Calculated properties

Calculations on Cr3Si-type trimolybdenum silicide with r2SCAN meta-GGA yield an atomic volume of 14.6 A^3/atom. Measurements on it find a volume of 14.61 Å³/atom (diffraction).